Simulation summary

ScNiCu [Cmcm] by HSE -> computed E_gap 0.00 eV
HfPt2Se5Te [Cm] by HSE06+D3(BJ) -> computed E_gap 0.62 eV
V2Se [P4/nmm] by HSE06+D3(BJ) -> computed E_gap 0.00 eV
BeAg2SnTe2Se2 [C2] by CAM-B3LYP -> computed E_gap 3.76 eV
ScAlN2 [P3m1], at 7.5 GPa by PBE0 -> computed E_gap 5.28 eV
LuNbO4 [Cmc21] by HSE -> computed E_gap 4.44 eV
CaCo2P2 [I4/mmm] by PBEsol+DMFT -> computed E_gap 0.00 eV
ZrTiGeS6 [P3m1] by HSE06+D3(BJ) -> computed E_gap 0.75 eV
Be2Zn [Fd-3m] by N12 -> computed E_gap 0.00 eV
Ag2Ga2GeO6 [C2/m], P = 9 GPa by GGA-PBEsol -> computed E_gap 1.11 eV
Al3As2Sb [P3m1] by HSE -> computed E_gap 1.36 eV
Li2TlAsCl6 [R-3] by evGW0@PBEsol -> computed E_gap 4.65 eV
MnMo4 [R-3m] by HSE (remark: not the ground state) -> computed E_gap 0.00 eV
Sc3RbCu2O6 [C2/m] by HSE -> computed E_gap 3.84 eV
TaV2Ru3Co3Pt3 [P-1] by GGA-PBEsol -> computed E_gap 0.00 eV
NiO [R-3m], -2.25% uniaxial strain along [11-20], other dimensions held by DD-PBE0 -> computed E_gap 1.58 eV; vs experiment: unstrained NiO (R-3m): band gap 4.0 eV (powder, O K-edge x-ray emission and absorption)
chalcopyrite ZnSiAs2, P = 6 GPa by GLLB-SC -> computed E_gap 1.72 eV; vs experiment: ZnSiAs2 (chalcopyrite, I-42d) at ambient pressure: band gap 1.7 eV (298 K)
Rb2SrSnS4 [I-42m], on the lattice of K2SrSnS4 by GW (G₀W₀@LDA) -> computed E_gap 3.81 eV
Rb2Na4Ag2SO3 [Pm] by r²SCAN -> computed E_gap 2.08 eV
Ag2HgGeTe2S2 [C2] by PBEsol+D3(BJ) (remark: doubtful: the gap is so narrow that the bands may be crossed or inverted) -> computed E_gap 0.09 eV
HfZr2N3 [P-6m2], lattice fixed to that of HfNb2N3 by HSE -> computed E_gap 0.00 eV
CaLiPb [I4/mmm] by GGA-PBEsol -> computed E_gap 0.00 eV
RbHgF [P4/nmm], lattice fixed to that of CsHgF by PBEsol+D3 -> computed E_gap 0.69 eV
CdPt5P [P4/mmm], lattice fixed to that of MgPt5P by r²SCAN -> computed E_gap 0.00 eV